Calculated properties

Crystal; Symmetry; System; experimental value; Theory; Remark; Highest optical phonon frequency at Γ [cm^-1]
BiInS3; #36; -; -; PET-OMat-S+D3(BJ) (machine-learned potential); without LO-TO splitting; 327
In5Ga2Sb3As4; #160; -; -; CHGNet 0.3.0 (machine-learned potential); without LO-TO splitting; 162
Pt2RhZn; #25; -; -; PBEsol; without LO-TO splitting; 212
GeSbTe3; P21/m; at 1 GPa; -; rVV10; without LO-TO splitting; 170
In2AlP2As; #8; at 0.5 GPa; -; HSE06; without LO-TO splitting; 413
Nb2Ti3Ir; #166; on the lattice of Zr2Ti3Ir; -; r²SCAN; without LO-TO splitting; 367
Sr2InTaO6; #225; -; -; r²SCAN; without LO-TO splitting; 877
Sn2SeS3; #166; -1.2% biaxial strain in the (0001) plane; -; r²SCAN; without LO-TO splitting; 315
α-silver aluminium oxide; -; -; highest zone-centre phonon 711 cm⁻¹ (3-layer polytype, powder, Raman); r²SCAN; without LO-TO splitting; 713
CaPdCu4; #216; on the lattice of CaPdAg4; -; HSE06; without LO-TO splitting; 138
Rh2Ni2Mg3In; Fmmm; -1.5% biaxial strain in the (100) plane; -; PBEsol; without LO-TO splitting; 356
Ag2CdPbS2Se2; Fmm2; -; -; PET-OMAD-S (machine-learned potential); without LO-TO splitting; 263
LaRh2Zn3; #191; -; -; r²SCAN; without LO-TO splitting; 240
Sb2O3; P-421c; -; Sb2O3 (Pccn): highest zone-centre phonon 683 cm⁻¹ (by Raman scattering); r²SCAN; without LO-TO splitting; 713
AsNbO4; I41/a; -; -; SevenNet-0 (machine-learned potential); without LO-TO splitting; 722
β-plumbic oxide; -; +0.5% biaxial strain in the (110) plane; unstrained PbO2 (P42/mnm): highest zone-centre phonon 653 cm⁻¹ (Raman); PET-MAD-S 1.6+D3(BJ) (machine-learned potential); without LO-TO splitting; 640
SrBeSbH; #156; -1.5% uniaxial strain along [0001]; -; r²SCAN; without LO-TO splitting; 1532
lanthanum scandium oxide (LaScO3); #194; -; -; PBEsol; without LO-TO splitting; 685
Pb2MnTeO6; Fm-3m; -; -; PBEsol; "not the ground state; doubtful: the k-mesh, or the interpolation on it, may be too coarse; without LO-TO splitting"; 579
YZr2Al; P4/mmm; on the lattice of ScZr2Al; -; optPBE-vdW; without LO-TO splitting; 256
Ti2Co2Cu; Immm; on the lattice of Ti2Co2Al; -; PBEsol; without LO-TO splitting; 309
NiAg5; #65; +0.75% biaxial strain in the (001) plane; -; MACE-MPA-0 (machine-learned potential); without LO-TO splitting; 161
B2NP; P-4m2; at 2 GPa; -; PBEsol; without LO-TO splitting; 918
Cs2AuAlH6; #8; -; -; HSE06; without LO-TO splitting; 2060
MgCdInBi; #47; -; -; HSE06; without LO-TO splitting; 170
NaPCO; #148; -; -; PBEsol; without LO-TO splitting; 1077
In2TeS4; #12; -2.25% biaxial strain in the (001) plane; -; rVV10; without LO-TO splitting; 330
RbZnGaBr6; #149; -; -; r²SCAN; without LO-TO splitting; 212
LaScZn2; P4/mmm; -; -; PBEsol; without LO-TO splitting; 199
cadmium diarsenide (CdAs2); #98; -4.5% biaxial strain in the (110) plane; -; PBEsol; without LO-TO splitting; 265
Li4H2O2BrCl; #6; -; -; r²SCAN; without LO-TO splitting; 3740
Cu6MgAl; #187; -; -; PET-OMAD-S (machine-learned potential); without LO-TO splitting; 324